Computed values

revPBE gives BaCoF4 (space group #36) (remark: of the electrons alone, at long wavelengths) a real part of the refractive index of 1.64 and an optical anisotropy Δn of 0.112. In the lab, CeO2 (Fm-3m) shows a refractive index of 2.2 (cubic, at 5000 nm). revPBE predicts that ceria (CeO2) (space group Fm-3m) (remark: of the electrons alone, at long wavelengths) has a real part of the refractive index of 2.82 and an optical anisotropy Δn of 0.000. Experimentally, Y3Ga5O12 (Ia-3d) has a refractive index of 1.916 (at 1086.7 nm, minimum deviation). DFT (PBEsol) gives yttrium gallium garnet (Y3Ga5O12) (remark: of the electrons alone, at long wavelengths) a real part of the refractive index of 2.05 and an optical anisotropy Δn of 0.000. r2SCAN+U with independent particles and G0W0's gap, at 589 nm gives CoTiO3 (cobalt(II) titanate) (space group #148) (at the r2SCAN+U geometry) a real part of the refractive index of 2.67 and an optical anisotropy Δn of 0.200. In the lab, BaF2 (Fm-3m) shows a refractive index of 1.47 (transparent region). RPBE predicts that cubic barium fluoride (remark: of the electrons alone, at long wavelengths) has a real part of the refractive index of 1.51 and an optical anisotropy Δn of 0.000. As measured, KClO4 (Pnma) has a refractive index of 1.4737 (orthorhombic, at 589 nm, single value). DFT (PBEsol) gives barite-type potassium perchlorate (remark: of the electrons alone, at long wavelengths) a real part of the refractive index of 1.50 and an optical anisotropy Δn of 0.00411. Experimentally, NdPO4 (P21/c) has a refractive index of 1.86 (monazite, at 589 nm, greatest principal value, natural mineral). r2SCANh gives monazite neodymium phosphate (remark: of the electrons alone, at long wavelengths) a real part of the refractive index of 1.79 and an optical anisotropy Δn of 0.0663. DFT (PBE) predicts that Ba2YTaO6 (barium yttrium tantalate) (space group #225) (remark: of the electrons alone, at long wavelengths) has a real part of the refractive index of 2.14 and an optical anisotropy Δn of 0.000.